Compound  Space group  System  experiment  Method  Remark  Result
BaNbSbO6  P312  -  -  HLE17  -  energy at which optical absorption first reaches 10 per micrometre 3.727 eV; reflectance at 589 nm 12.02 %; index of refraction n for 589 nm light 2.062; extinction coefficient k at 589 nm 0.000; index of refraction n for 193 nm light 1.777; extinction coefficient k at 193 nm 0.518
molybdenum(VI) oxide-II  P21/m  +1.5% [100]/[010] shear strain  -  DFT-LDA  doubtful  hole effective mass (harmonic mean over directions) 1.706 m_e
VSb3Se8  R-3m  -  -  sX-LDA  -  total magnetic moment per atom 0.17 Bohr magnetons per atom
ordered Hg0.25Zn0.75Se0.75Te0.25  Imm2  -  -  HSE  -  computed smallest direct gap 0.993 eV
BiLaMg2O6  R3  R3-type order, 100% pairs of dissimilar atoms  -  MACE-MPA-0 (machine-learned potential)  -  cell volume per atom 13.1 A^3/atom
Pb4GeSe3Te2  R-3m  on the lattice of Pb4SnSe3Te2  -  HSE  doubtful  hole effective mass (harmonic mean over directions) 0.137 m_e
FeRuMg2O6  R3  R3-type order, 77% pairs of dissimilar atoms  -  GGA-PBEsol  doubtful  formation energy -1.76 eV/atom
PbCuOS  P4/nmm  -  -  HSE  -  computed Eg 0.00 eV
PbGe3Te4  Cm  -  -  r²SCANh  doubtful: it includes the strain energy of another functional's geometry  energy relative to the R3m ordering -6.348 meV/atom
CoFe3N4  P-43m  -  -  r²SCAN  -  computed Eg 0.00 eV
Cu3NiCo4  R-3m  (10-10) in-plane biaxial strain of +0.5%  -  EAM (force field)  -  cell volume per atom 11.4 A^3/atom
La4Pd3Rh  Cm  Cm order  -  HSE  -  computed Eg 0.00 eV
LaTlSeTe  P-6m2  on the lattice of YTlSeTe  -  HSE  -  bulk modulus B 48 GPa
CdCuAgSiTe4  I-4  -  -  HSE  -  cell length a 6.261 angstrom; c-axis lattice parameter 12.22 angstrom; crystal density 5.703 g/cm^3; average nearest-neighbor distance ⟨dNN⟩ 2.616 angstrom; shortest Ag–X distance (X in the first shell) 2.776 angstrom; longest Ag bond length in the first coordination shell 2.776 angstrom
ordered NaAlAs0.75P0.25  P1  -  -  HSE  -  computed Eg 0.91 eV
open-framework silicon (Si24)  Cmcm  -  smallest direct gap = 1.39 eV (powder, optical absorption edge)  GGA-PBEsol  -  computed smallest direct gap 0.488 eV